{"compound": "FeAlCrO4", "space_group": "C2/c", "method": "r2SCAN+U", "average volume per atom [Å³ per atom]": 10.1}
{"compound": "Ca3Zn", "space_group": "Pnma", "method": "DFT (r2SCAN)", "average volume per atom [Å³ per atom]": 34.4}
{"compound": "C7H8BrNO2S", "space_group": "P21/c", "method": "r2SCAN+rVV10", "average volume per atom [Å³ per atom]": 10.7}
{"compound": "SrLaPd2P2", "space_group": "P-3m1", "method": "DFT (r2SCAN)", "average volume per atom [Å³ per atom]": 21.6}
{"compound": "SrMg3(P2O7)2", "space_group": "P21/c", "method": "DFT (r2SCAN)", "average volume per atom [Å³ per atom]": 11.5}
{"compound": "Ag2CuSn", "space_group": "F-43m", "method": "DFT (r2SCAN)", "average volume per atom [Å³ per atom]": 17.4}
{"compound": "Mg5ZrAg6", "space_group": "Immm", "method": "DFT (r2SCAN)", "average volume per atom [Å³ per atom]": 18.5}
{"compound": "MnPd6Zn5", "space_group": "Cmmm", "method": "DFT (r2SCAN)", "average volume per atom [Å³ per atom]": 14.1}
{"compound": "Cs2CeScSe4", "space_group": "P-3m1", "method": "r2SCAN+rVV10", "average volume per atom [Å³ per atom]": 31.7}
{"compound": "CaMnNiAs2", "space_group": "I-4m2", "method": "DFT (r2SCAN)", "average volume per atom [Å³ per atom]": 18.1}
{"compound": "C6H8N2O2S", "space_group": "P-1", "measured": "volume 9.99 Å³/atom (293 K, diffraction)", "method": "r2SCAN+rVV10", "average volume per atom [Å³ per atom]": 9.2}
{"compound": "Tl3SCl", "space_group": "C2/m", "method": "r2SCAN+rVV10", "average volume per atom [Å³ per atom]": 29.8}
{"compound": "NbHTeSe", "space_group": "R3m", "method": "r2SCAN+rVV10", "average volume per atom [Å³ per atom]": 18.7}
{"compound": "HfTiMo", "space_group": "Amm2", "method": "DFT (r2SCAN)", "average volume per atom [Å³ per atom]": 18.2}
{"compound": "Rb2KPuF6", "space_group": "P21/c", "method": "DFT (r2SCAN)", "average volume per atom [Å³ per atom]": 20.8}
{"compound": "NbRu5Ga4", "space_group": "P4/mmm", "method": "DFT (r2SCAN)", "average volume per atom [Å³ per atom]": 14.0}